Q: What does r2SCAN give for Pb4SnSe3Te2 [R3m] (remark: without LO-TO splitting)?
A: The highest zone-center phonon frequency is 145 cm⁻¹.

Task: estimate the PBEsol result for Ti2NiAl3 [R-3m] (remark: without LO-TO splitting).
Answer: highest zone-center phonon frequency 541 cm⁻¹

Q: What does PBEsol give for AlBN2 [Pmc21] (remark: without LO-TO splitting)?
A: The highest zone-center phonon frequency is 1008 cm⁻¹.

Q: What does PBEsol give for Sn3GeSi6 [R3m] (+2.25% shear strain between [0001] and [11-20]) (remark: without LO-TO splitting)?
A: The highest zone-center phonon frequency is 453 cm⁻¹.

Task: estimate the HISS result for TiRh2In [Fm-3m] (remark: without LO-TO splitting).
Answer: highest zone-center phonon frequency 220 cm⁻¹

Q: What does SevenNet-0 (machine-learned potential) give for LiNi2IO6 [R3] (remark: without LO-TO splitting)?
A: The highest zone-center phonon frequency is 625 cm⁻¹.

Task: estimate the PBEsol result for NbGaCl6 [R-3] (remark: without LO-TO splitting).
Answer: highest zone-center phonon frequency 344 cm⁻¹

Q: What does PBEsol give for CaAuO2 [C2/m] (in the unit cell of SrAuO2) (remark: without LO-TO splitting)?
A: The highest zone-center phonon frequency is 549 cm⁻¹.

Task: estimate the PBEsol result for Ti2W2C3 [I4/mmm] (remark: without LO-TO splitting).
Answer: highest zone-center phonon frequency 808 cm⁻¹

Task: estimate the PBEsol result for Cu3TaS2Te2 [Cmm2] (under 6 GPa) (remark: without LO-TO splitting).
Answer: highest zone-center phonon frequency 400 cm⁻¹

Q: What does r2SCAN give for ordered RuAl0.75In2.25 [P1] ((001) biaxial strain, ε = -1.2%) (remark: without LO-TO splitting)?
A: The highest zone-center phonon frequency is 364 cm⁻¹.

Q: What does r2SCAN give for NbPt3 [Pm-3m] (in the unit cell of NbCo3) (remark: without LO-TO splitting)?
A: The highest zone-center phonon frequency is 344 cm⁻¹.

Q: What does PET-OMat-S+D3(BJ) (machine-learned potential) give for LuScIn2N4 [R-3m] (remark: without LO-TO splitting)?
A: The highest zone-center phonon frequency is 585 cm⁻¹.

Q: What does r2SCAN give for LiNO3 [R-3c] (remark: without LO-TO splitting)?
A: The highest zone-center phonon frequency is 1406 cm⁻¹.
Experimentally, LiNO3 (R-3c) has a highest zone-centre phonon of 1385 cm⁻¹ (single crystal, polarized Raman spectroscopy).

Q: What does HSE06+D3(BJ) give for Hf2PtS5Se [P3m1] (uniaxial strain ε = -1% along [1-100]) (remark: without LO-TO splitting)?
A: The highest zone-center phonon frequency is 358 cm⁻¹.

Task: estimate the PBEsol result for NbFeCoSi [F-43m] (remark: without LO-TO splitting).
Answer: highest zone-center phonon frequency 298 cm⁻¹

Q: What does SevenNet-l3i5 (machine-learned potential) give for HfCr2SiC4 [P3m1] (remark: without LO-TO splitting)?
A: The highest zone-center phonon frequency is 796 cm⁻¹.

Q: What does PET-OMat-S (machine-learned potential) give for BaCaZnBi2 [Cmc21] (remark: without LO-TO splitting)?
A: The highest zone-center phonon frequency is 201 cm⁻¹.

Q: What does PET-OMat-S (machine-learned potential) give for MgIr2Sn2 [P-3m1] (biaxially strained by +1.5% in the (11-20) plane, cell otherwise fixed) (remark: without LO-TO splitting)?
A: The highest zone-center phonon frequency is 273 cm⁻¹.

Q: What does r2SCAN give for Ba4PBiO [I4mm] (+2.25% shear, axes [100] and [001]) (remark: without LO-TO splitting)?
A: The highest zone-center phonon frequency is 282 cm⁻¹.

Q: What does r2SCAN give for V5Mo2 [I4/mmm] (under 2.5 GPa) (remark: without LO-TO splitting)?
A: The highest zone-center phonon frequency is 297 cm⁻¹.

Task: estimate the PBEsol result for Pd6InSb [P-6m2] (remark: without LO-TO splitting).
Answer: highest zone-center phonon frequency 210 cm⁻¹

Q: What does PET-OMat-S (machine-learned potential) give for CaPtGeSi2 [I4mm] (on the lattice of CaNiGeSi2) (remark: without LO-TO splitting)?
A: The highest zone-center phonon frequency is 390 cm⁻¹.

Q: What does PET-OMAD-S (machine-learned potential) give for TaW2B6 [R-3m] (-1.5% uniaxial strain along [11-20], other dimensions held) (remark: without LO-TO splitting)?
A: The highest zone-center phonon frequency is 911 cm⁻¹.